Computed values

## trigonal Al₃GaAsSb₃(112̄0) surface (P3m1), d_slab = 6.4 Å
hybrid DFT (HSE06) results
calculated electronic band gap: 1.18 eV

## rhombohedral Cd₄MgSe₂Te₃ (R3m)
HSE03 results
calculated electronic band gap: 1.04 eV

## orthorhombic CdMgS₂ (Pmc2₁)
HISS results
calculated electronic band gap: 3.75 eV

## PtAu (P63/mmc), (10-10) surface, 12.1 Å film
hybrid DFT (HSE06) results
calculated electronic band gap: 0.00 eV
experimental value: bulk Au0.5Pt0.5 (alloy): band gap 0 eV (metallic, no gap)

## monoclinic nickel tungstate (NiWO₄) (P2₁/c), (0 1 0) face, d_slab = 4.7 Å
hybrid DFT (HSE06) results
calculated electronic band gap: 4.49 eV
experimental value: bulk NiWO4 (wolframite, P2/c): band gap 2.97 eV

## TaRh2Zn (I4/mmm), (100) surface, 4.1 Å film
r2SCAN+SOC results
calculated electronic band gap: 0.00 eV

## hexagonal AlIrTa (P6̄2m)
hybrid DFT (HSE06) results
calculated electronic band gap: 0.00 eV

## rhombohedral InTlZn₃Se₆ (R3)
AM05 results
calculated electronic band gap: 0.43 eV

## tetragonal Al₅Ni₂Pt₂Ru(1 1 0) surface (P4mm), d_slab = 8.5 Å
DFT (LDA) results
calculated electronic band gap: 0.00 eV

## tetragonal Rb₂PBr₅(1 0 0) surface (I4mm), d_slab = 15.4 Å
WC results
calculated electronic band gap: 2.48 eV

## hexagonal SnZrScC(112̄0) surface (P6̄m2), d_slab = 5.0 Å
hybrid DFT (HSE06) results
calculated electronic band gap: 0.00 eV

## Cs2BaCd2Te4 (C2/m), (010) surface, 9.4 Å film
hybrid DFT (HSE06) results
calculated electronic band gap: 1.78 eV

## trigonal GaIn₂P₂As (P3̄m1)
DFT (PBEsol) results
calculated electronic band gap: 0.00 eV

## ZrMoSi (Pnma), (100) surface, 10.4 Å film
HISS results
calculated electronic band gap: 0.00 eV

## orthorhombic bismuth indate (BiInO₃) (Pna2₁), (0 1 0) face, d_slab = 11.3 Å
HSEsol results
calculated electronic band gap: 3.67 eV

## monoclinic Pb₂SO₄F₂(0 0 1) surface (C2/c), d_slab = 8.2 Å
hybrid DFT (HSE06) results
calculated electronic band gap: 5.31 eV

## ZnPd₂Sc₃, slab cut parallel to the (110) plane, ~9 Å thick, outermost Pd replaced by Ni
hybrid DFT (HSE06) results
calculated electronic band gap: 0.00 eV

## HfFe6Sn6 (P6/mmm), (10-11) surface, 12.2 Å film
DFT (PBEsol) results
remark: not the ground state
calculated electronic band gap: 0.00 eV

## cubic In₂Ni₆N(1 1 1) surface (Fm3̄m), d_slab = 17.3 Å
hybrid DFT (HSE06) results
calculated electronic band gap: 0.00 eV

## YPo (Fm-3m), (001) surface, 15.6 Å film
HISS results
calculated electronic band gap: 0.00 eV

## trigonal Fe₃La₂(101̄0) surface (P3̄m1), d_slab = 10.5 Å
DFT (LDA) results
calculated electronic band gap: 0.00 eV

## tetragonal SnAg₄(1 1 0) surface (I4/m), d_slab = 4.6 Å
HISS results
calculated electronic band gap: 0.00 eV

## tetragonal SnGa₈Ca₄Ge₃ (I4/mmm)
DFT (r2SCAN) results
calculated electronic band gap: 0.00 eV

## trigonal silver aluminum selenide (AgAlSe₂) (P3m1), (112̄0) face, d_slab = 3.7 Å
HSEsol results
remark: doubtful: the cells may differ in a second way, such as a distortion that only some of them made, so their differences needn't come from the stated change
calculated electronic band gap: 3.38 eV
experimental value: bulk AgAlSe2 (I-42d): band gap 2.55 eV